Simulation summary

[r2SCAN meta-GGA] AgBC₄N₄ (No. 215): crystallographic density Dx = 1.95 g cm⁻³, decomposition energy (negative if stable) = 585 meV per atom, atomization energy per atom = 5.56 eV atom⁻¹ [experimental value: density = 1.964 g/cm³ (cubic, X-ray density)]
[r²SCAN+rVV10, from the optical spectrum] Sc₂Ni (No. 227): intraband plasma energy ħω_p = 1.30 eV
[Boltzmann equation in r²SCAN+rVV10, with Hg's mass set to 112.4] HgZnSi₂As₄ (No. 82), temperature: 300, mass of: Hg, mass: 112.4: orientation-averaged phonon thermal conductivity at 300 K from the Boltzmann transport equation using r²SCAN and a modified mass for one element = 6.27 W m-1 K-1, maximum directional κL at 300 K from the r2SCAN phonon Boltzmann transport equation with one element's mass modified = 6.78 W m-1 K-1, r2SCAN BTE phonon thermal conductivity κph in the direction of poorest heat conduction at 300 K, with one element assigned a different mass = 5.25 W m-1 K-1, lattice thermal conductivity anisotropy κ_max/κ_min at 300 K with one element's mass changed (BTE, r2SCAN) = 1.29, direction-averaged κL at 300 K without isotope scattering (r2SCAN phonon BTE, modified atomic mass for one element) = 6.39 W m-1 K-1, mean relative phonon linewidth at 300 K (BTE, r2SCAN, one element's mass changed) = 1.03 %
[G0W0 from r²SCAN, with spin-orbit coupling where it matters, averaged at 300 K, over all directions] ordered CdTe₀.₂₅Se₀.₇₅ (No. 25): average electron effective mass (G0W0) = 0.114 mₑ
[HSE06 hybrid DFT] orpiment (As₂S₃): calculated minimum vertical gap between the valence and conduction bands = 2.94 eV, calculated band gap with SOC = 2.72 eV [experimental value: band gap = 2.6 eV (orpiment, approximate); As2S3 (phase not stated): smallest direct gap = 2.8 eV (single crystal, absorption)]
[HSE06 hybrid DFT] CuHg2InS4 (Pmn21): aa component of the lattice thermal conductivity tensor at 300 K (phonon Boltzmann equation, DFT-HSE06) = 1.91 W m-1 K-1, lattice thermal conductivity along the b axis at 300 K from the Boltzmann transport equation with HSE06 = 1.31 W m-1 K-1, phonon thermal conductivity along c at 300 K from Boltzmann transport calculations with the HSE06 hybrid functional = 1.44 W m-1 K-1, phonon mean free path at 50% cumulative lattice thermal conductivity at 300 K (BTE, HSE06) = 50.0 nm, HSE06-BTE average κ_lat at 300 K with no isotope scattering = 1.56 W m-1 K-1, four-phonon scattering rate normalized to the total rate for heat-carrying phonons at 300 K (BTE at the HSE06 level) = 31.6 %
[r²SCAN+rVV10] CsSn6Te8 (Immm): net magnetic moment μ = 0.00 Bohr magnetons per atom
[r²SCAN+rVV10] Ga₄P₃N (No. 38): Λ at κ_cum/κL = 0.5 (r2SCAN phonon BTE, 300 K) = 149.2 nm, four-phonon scattering rate of heat-carrying phonons normalized to their total rate at 300 K (Boltzmann equation, r2SCAN functional) = 12.1 %
[r2SCAN meta-GGA] CuAl3As2Te2 (P-4m2), (001) surface: surface energy = 0.37 J/m2
[r2SCAN meta-GGA] YPo (No. 225): V/N = 31.8 Å^3/atom [experimental value: volume = 30.53 Å³/atom (diffraction)]
[a Pourbaix diagram (r²SCAN, with tabulated energies of ions and oxides)] Ba₄SnSb (No. 141), pH: 7: ΔG_pbx (pH 7, 1.23 V) = 5.96 eV atom⁻¹, mole fraction of constituent elements other than O and H leached or evolved as gas at 1.23 V, pH 7 = 58 %, V(O-containing solid products)/V(parent) at pH 7, E = 1.23 V = 0.4
[r2SCAN meta-GGA] (202̄1)-oriented Sc₂InS surface (No. 194): surface energy = 1.00 J/m2
[r2SCAN meta-GGA] LaAgTe₂ (No. 156): B0 = 42 GPa
[Boltzmann equation in r²SCAN] BaZn₂O₃ (No. 33), temperature: 300: κl,avg at T = 300 K (r²SCAN) = 2.12 W m-1 K-1, minimum over directions of the lattice thermal conductivity κl at 300 K from r2SCAN Boltzmann transport = 1.89 W m-1 K-1, highest-to-lowest directional ratio of lattice thermal conductivity κl at 300 K obtained by solving the BTE with r2SCAN force constants = 1.35, average phonon broadening relative to mode frequency at 300 K from the BTE with the r2SCAN functional = 2.93 %, relative coherence contribution to the lattice thermal conductivity at 300 K (BTE, r2SCAN) = 15.13 %
[strained cells' levels (r²SCAN, without spin-orbit coupling)] Mg₆Se₅S (No. 12): electron deformation potential = 1.4 eV
[r²SCAN, of the electrons alone, at long wavelengths] Na₂MgGeO₄ (No. 7): birefringence = 0.013, optical refractive index = 1.610